Relaxed structures from a DFT study of Cr on As's site in As2Se3 (P21/c)

They can include metastable forms and reference structures, such as a clean host or a free molecule. Learned potentials proposed many of the starting structures, and made any amorphous part.

A periodic cell (23 As, 1 Cr and 36 Se atoms, charge +2, net moment 1 μB), relaxed in DD-RSH-CAM:
60
Lattice="0 9.9959 0 0.1042 0 12.0943 12.9675 0 0.0064" pbc="T T T"
As 12.761 6.707 0.248
As 4.019 6.78 0.203
As 8.363 6.84 0.219
Se 0.417 8.832 1.135
Se 4.646 8.856 1.191
Se 9.077 8.884 1.204
Se 1.445 2.341 1.27
Se 6.071 2.223 1.485
Se 10.371 2.246 1.504
Se 2.512 6.005 1.925
Se 11.178 5.998 1.937
Se 6.838 6.051 1.91
As 1.931 8.122 2.873
As 6.221 8.148 2.872
As 10.675 8.15 2.852
As 0.161 3.079 3.19
As 4.733 3.18 3.292
As 8.958 3.216 3.251
Se 12.716 0.861 3.967
Se 8.277 1.043 4.02
Se 4.166 1.028 4.169
Se 0.511 7.103 4.577
Se 4.88 7.109 4.615
Se 9.283 7.235 4.635
Se 1.827 3.796 4.801
Se 10.537 3.665 5.037
Se 6.293 3.88 5.01
As 11.027 1.393 5.589
As 2.535 1.749 5.803
As 6.927 1.741 5.877
As 1.944 8.207 6.204
As 6.218 8.321 6.239
As 10.766 8.252 6.254
Se 2.593 6.141 7.202
Se 11.242 6.164 7.283
Se 7.117 6.35 7.256
Se 3.869 2.861 7.522
Se 12.246 1.94 7.574
Se 8.407 2.843 7.645
Se 9.207 9.255 7.912
Se 0.47 8.996 7.99
Se 4.684 9.029 7.956
As 4.136 6.897 8.898
As 12.836 6.858 8.933
As 8.581 7.146 8.989
Cr 10.344 1.612 9.219
As 2.535 1.769 9.216
As 6.795 1.972 9.283
Se 1.564 3.814 9.999
Se 10.578 3.936 10.141
Se 6.286 4.103 10.207
Se 2.724 7.863 10.619
Se 11.432 7.774 10.674
Se 7.082 8.009 10.668
Se 12.149 0.859 10.847
Se 8.464 1.241 10.941
Se 4.121 1.232 10.956
As 12.932 2.961 11.594
As 4.755 3.325 11.922
As 9.082 3.378 11.932

A periodic cell (24 As and 36 Se atoms), relaxed in HSE06:
60
Lattice="0 9.9959 0 0.1042 0 12.0943 12.9675 0 0.0064" pbc="T T T"
As 3.855 6.743 0.146
As 8.166 6.739 0.152
As 12.489 6.73 0.154
Se 8.833 8.797 1.149
Se 0.181 8.786 1.153
Se 4.503 8.803 1.151
Se 1.811 2.044 1.466
Se 6.122 2.071 1.467
Se 10.44 2.059 1.471
Se 2.338 5.943 1.856
Se 10.967 5.939 1.864
Se 6.649 5.955 1.867
As 1.747 8.051 2.831
As 6.064 8.069 2.833
As 10.383 8.051 2.835
As 0.416 3.045 3.181
As 4.724 3.064 3.185
As 9.051 3.063 3.188
Se 4.144 0.949 4.159
Se 12.788 0.944 4.174
Se 8.454 0.953 4.16
Se 0.364 7.05 4.556
Se 4.679 7.074 4.56
Se 8.99 7.057 4.556
Se 1.962 3.798 4.869
Se 6.279 3.813 4.863
Se 10.618 3.788 4.86
As 2.632 1.745 5.874
As 11.268 1.736 5.877
As 6.943 1.76 5.869
As 1.747 8.215 6.191
As 6.07 8.23 6.196
As 10.382 8.21 6.194
Se 2.423 6.167 7.202
Se 6.716 6.173 7.203
Se 11.04 6.156 7.203
Se 4.019 2.909 7.509
Se 8.34 2.909 7.508
Se 12.659 2.901 7.507
Se 0.226 9.007 7.9
Se 4.554 9.029 7.906
Se 8.869 9.007 7.906
As 3.972 6.918 8.883
As 8.275 6.902 8.886
As 12.603 6.896 8.879
As 2.635 1.906 9.233
As 6.942 1.918 9.227
As 11.277 1.897 9.233
Se 2.038 4.011 10.203
Se 6.361 4.029 10.202
Se 10.698 4.006 10.21
Se 2.571 7.904 10.604
Se 6.89 7.905 10.608
Se 11.215 7.89 10.604
Se 4.199 1.171 10.913
Se 8.508 1.183 10.908
Se 12.837 1.15 10.91
As 0.53 3.204 11.909
As 4.847 3.229 11.917
As 9.172 3.231 11.924

A periodic cell (24 As and 36 Se atoms), relaxed in DD-RSH-CAM with forces of up to 0.10 eV/Å left:
60
Lattice="0 9.9959 0 0.1042 0 12.0943 12.9675 0 0.0064" pbc="T T T"
As 8.182 6.746 0.155
As 12.507 6.741 0.153
As 3.869 6.751 0.15
Se 0.195 8.796 1.154
Se 4.522 8.807 1.156
Se 8.844 8.804 1.152
Se 1.794 2.047 1.48
Se 6.107 2.078 1.468
Se 10.424 2.064 1.476
Se 2.353 5.954 1.86
Se 6.666 5.969 1.871
Se 10.984 5.956 1.864
As 1.759 8.061 2.833
As 6.081 8.08 2.842
As 10.396 8.064 2.838
As 0.401 3.054 3.188
As 4.708 3.072 3.184
As 9.035 3.075 3.191
Se 4.133 0.965 4.17
Se 8.44 0.967 4.166
Se 12.771 0.957 4.187
Se 0.377 7.061 4.558
Se 4.693 7.081 4.563
Se 9.004 7.067 4.558
Se 1.953 3.808 4.87
Se 6.259 3.817 4.866
Se 10.602 3.801 4.866
As 2.622 1.76 5.884
As 6.929 1.768 5.877
As 11.251 1.752 5.89
As 1.761 8.225 6.194
As 6.08 8.233 6.205
As 10.388 8.218 6.202
Se 2.431 6.175 7.205
Se 6.727 6.173 7.206
Se 11.062 6.166 7.206
Se 4.008 2.919 7.52
Se 8.318 2.921 7.516
Se 12.649 2.917 7.527
Se 0.238 9.013 7.9
Se 4.565 9.035 7.914
Se 8.882 9.016 7.915
As 3.984 6.923 8.886
As 8.288 6.906 8.886
As 12.619 6.906 8.884
As 2.628 1.908 9.24
As 6.933 1.923 9.235
As 11.257 1.91 9.241
Se 2.033 4.016 10.22
Se 6.344 4.028 10.216
Se 10.684 4.019 10.222
Se 2.586 7.91 10.608
Se 6.906 7.909 10.609
Se 11.227 7.899 10.606
Se 4.186 1.174 10.922
Se 8.486 1.179 10.919
Se 12.82 1.161 10.915
As 0.513 3.209 11.918
As 4.824 3.235 11.926
As 9.151 3.231 11.928

A periodic cell (23 As, 1 Cr and 36 Se atoms, charge +1, net moment 2 μB), relaxed in HSE06:
60
Lattice="0 9.9959 0 0.1042 0 12.0943 12.9675 0 0.0064" pbc="T T T"
As 3.758 6.766 0.147
As 12.454 6.777 0.143
As 8.122 6.789 0.16
Se 0.095 8.838 1.143
Se 4.422 8.795 1.198
Se 8.776 8.82 1.202
Se 1.75 2.042 1.349
Se 6.294 2.018 1.486
Se 10.625 2.113 1.494
Se 6.585 5.941 1.836
Se 2.208 5.985 1.838
Se 10.939 5.949 1.852
As 1.652 8.091 2.836
As 5.988 8.024 2.855
As 10.353 8.041 2.851
As 0.513 3.029 3.192
As 4.977 3.03 3.265
As 9.204 3.035 3.25
Se 8.6 0.884 4.147
Se 12.956 0.9 4.174
Se 4.407 0.932 4.279
Se 0.283 7.045 4.552
Se 4.633 7.003 4.589
Se 8.989 7.018 4.584
Se 2.181 3.779 4.78
Se 6.559 3.773 4.931
Se 10.731 3.709 4.982
As 11.36 1.577 5.857
As 7.201 1.687 5.914
As 2.785 1.762 5.889
As 1.688 8.195 6.179
As 6.01 8.205 6.193
As 10.408 8.172 6.184
Se 2.315 6.151 7.227
Se 6.739 6.215 7.273
Se 11.008 6.15 7.279
Se 4.168 2.935 7.529
Se 8.601 2.966 7.634
Se 12.548 2.668 7.66
Se 0.184 9.03 7.892
Se 4.491 9.02 7.893
Se 8.88 9.106 7.853
As 3.872 6.928 8.891
As 12.572 6.948 8.928
As 8.289 7.029 8.928
Cr 10.659 2.147 9.217
As 2.822 1.917 9.259
As 7.091 1.998 9.297
Se 2.1 3.995 10.224
Se 6.538 4.077 10.311
Se 10.628 4.28 10.335
Se 12.609 1.329 10.533
Se 2.506 7.961 10.608
Se 6.862 7.996 10.634
Se 11.175 7.975 10.625
Se 8.903 1.29 10.813
Se 4.407 1.176 10.916
As 0.459 3.225 11.823
As 4.988 3.22 11.992
As 9.282 3.361 12.062

A periodic cell (23 As, 1 Cr and 36 Se atoms, charge +1, net moment 4 μB), relaxed in DD-RSH-CAM:
60
Lattice="0 9.9959 0 0.1042 0 12.0943 12.9675 0 0.0064" pbc="T T T"
As 3.74 6.767 0.148
As 12.432 6.782 0.143
As 8.102 6.789 0.155
Se 0.072 8.844 1.141
Se 4.397 8.798 1.2
Se 8.749 8.816 1.208
Se 1.756 2.013 1.349
Se 6.314 2.011 1.489
Se 10.646 2.094 1.506
Se 6.568 5.947 1.835
Se 2.189 5.978 1.835
Se 10.911 5.951 1.848
As 1.627 8.083 2.831
As 5.964 8.026 2.856
As 10.328 8.042 2.854
As 0.522 3.02 3.188
As 4.987 3.024 3.259
As 9.243 3.042 3.255
Se 8.627 0.902 4.163
Se 12.979 0.9 4.201
Se 4.412 0.923 4.266
Se 0.268 7.034 4.551
Se 4.615 7.001 4.592
Se 8.966 7.014 4.586
Se 2.191 3.776 4.77
Se 6.569 3.784 4.914
Se 10.766 3.713 4.994
As 11.394 1.589 5.886
As 7.195 1.7 5.91
As 2.813 1.77 5.887
As 1.671 8.187 6.176
As 5.992 8.205 6.194
As 10.387 8.178 6.179
Se 2.293 6.143 7.228
Se 6.714 6.21 7.271
Se 10.978 6.158 7.282
Se 4.186 2.952 7.527
Se 8.597 2.978 7.616
Se 12.595 2.724 7.67
Se 0.173 9.036 7.885
Se 4.47 9.017 7.892
Se 8.858 9.099 7.851
As 3.85 6.926 8.889
As 8.259 7.027 8.928
As 12.548 6.959 8.925
As 2.84 1.918 9.249
Cr 10.685 2.154 9.206
As 7.112 1.988 9.289
Se 2.141 3.986 10.252
Se 6.558 4.06 10.314
Se 10.668 4.294 10.356
Se 12.676 1.312 10.492
Se 2.49 7.962 10.608
Se 6.838 7.999 10.635
Se 11.157 7.983 10.626
Se 8.913 1.285 10.816
Se 4.418 1.179 10.91
As 0.472 3.209 11.822
As 5.006 3.212 11.997
As 9.314 3.346 12.062
